Calculations on a two-dimensional crystal of BN [#187] (1 monolayer) with HSE06 yield a theoretical band gap of 5.64 eV. Experimentally, BN (P-6m2) has an optical gap of 6.15 eV (nanostructure, 1 layer, 4 K, deep-UV reflectance contrast).

Calculations on SnPtS₂Se₂ [#6] with GLLB-SC yield a theoretical band gap of 0.49 eV.

Calculations on In₃GaSe₄ [#8] with HSE06@PBE yield a theoretical band gap of 0.90 eV.

Calculations on Al₆SbP₂As₃ [#8] with r2SCAN yield a theoretical band gap of 1.60 eV.

With PBE, we obtain for Co₃CuAg₂Sn₂ [#25] a theoretical band gap of 0.00 eV.

Calculations on the (110) surface of zinc-blende GaSb [F-43m] (4.4 Å film) with PBEsol yield a theoretical band gap of 0.99 eV. Measurements on bulk GaSb (ZnS type, F-43m) find a band gap of 0.7 eV (298 K).

With HSE06@PBE, we obtain for SnSiO₄ [#7] a theoretical band gap of 4.65 eV.

With HSE06@PBE, we obtain for a two-dimensional crystal of MoSeS [#164] (1 monolayer) a theoretical band gap of 2.26 eV. Measurements on MoSeS (P3m1) find an optical gap of 1.68 eV (film, 1 layer, photoluminescence).

With PBE, we obtain for a wurtzite AlAs(11-20) slab [#186] (12.1 Å thick layer) a theoretical band gap of 1.57 eV. Experimentally, bulk AlAs (cubic, F-43m) has a band gap of 2.16 eV (indirect).

Calculations on the (001) surface of LiAlO2 [P41212] (4.7 Å film) with PW91 yield a theoretical band gap of 3.57 eV.

Calculations on a wurtzite LiCl(10-10) slab (3.4 Å thick layer) with HSE06 yield a theoretical band gap of 7.24 eV. When bulk LiCl (phase not stated) is measured, the band gap is 9.4 eV (minimum gap).

Calculations on the (110) surface of Fe3Ni2 [C2/m] (7.5 Å film) with PBE yield a theoretical band gap of 0.00 eV.

With PBE, we obtain for a HfTiN₂(1 1 0) slab [#123] (6.5 Å thick layer) a theoretical band gap of 0.00 eV.

With GLLB-SC, we obtain for Pb₂SSe [#166] a theoretical band gap of 0.83 eV. In the lab, PbS0.5Se0.5 (alloy, Fm-3m) shows a band gap of 0.33 eV (300 K).

With PW91, we obtain for a GeSiN₂O(0 0 1) slab [#4] (9.6 Å thick layer) a theoretical band gap of 2.67 eV.

With rVV10, we obtain for a two-dimensional crystal of TiS₂ [#164] (3 monolayers) a theoretical band gap of 0.00 eV. Experimentally, TiS2 (P-3m1) has a band gap of 1.0 eV (film, 1 layer, ARPES).

With PBE0, we obtain for FeSi-type RuSi [P213] (remark: doubtful: the step to a band edge, which was taken from another method's bands, may not hold here) a theoretical band gap of 1.33 eV. In experiments on it, the band gap is 0.31 eV (activated resistivity).

Calculations on Ba₂SrCaTi₄O₁₂ [#44] with HSEsol yield a theoretical band gap of 3.40 eV.

With HSE06, we obtain for AlIn₃As₄ [#215] a theoretical band gap of 1.07 eV.

With HSE03, we obtain for the (110) surface of ThCl4 [I41/amd] (11.9 Å film) a theoretical band gap of 5.09 eV.

Calculations on Ti2VMoN2 [Imm2] with r2SCAN yield a theoretical band gap of 0.00 eV.

With PBE, we obtain for the (001) surface of Mn2Fe3 [Immm] (12.5 Å film) (remark: doubtful) a theoretical band gap of 0.00 eV.

Calculations on 2H-WTe₂ with r2SCAN yield a theoretical band gap of 0.90 eV. Measurements on WTe2 (1T' monolayer, Pmn21) find a band gap of 0.06 eV (monolayer, film, doped, ARPES).

Calculations on a FeSbS(0 1 0) slab [#14] (8.8 Å thick layer) with LDA (remark: doubtful) yield a theoretical band gap of 0.00 eV.

With PBE0@PBE, we obtain for a two-dimensional crystal of PbCdTe₂ [#160] (3 monolayers) a theoretical band gap of 1.78 eV.

With r2SCAN, we obtain for Lu₂TaNbO₈ [#3] a theoretical band gap of 4.21 eV.

Calculations on a BaYbPBr(11-20) slab [#160] (6.7 Å thick layer) with PBE (remark: 4f levels left out) yield a theoretical band gap of 0.70 eV.

Calculations on a (0001) film of CaMg2Sb2 (about 8 Å thick, with Cd for the outermost Mg) with HSE06@PBE yield a theoretical band gap of 1.44 eV.

With r2SCAN, we obtain for a B1 LiH(0 0 1) slab (10.1 Å thick layer) a theoretical band gap of 2.87 eV.

Calculations on Ba₄SO₃ [#221] with PBEsol yield a theoretical band gap of 1.80 eV.

With r2SCAN+SOC, we obtain for a RuCuAl₄(1 0 0) slab [#129] (8.3 Å thick layer) a theoretical band gap of 0.00 eV.

With HSE06@PBE, we obtain for GaAlAsSb [P3m1] a theoretical band gap of 0.87 eV.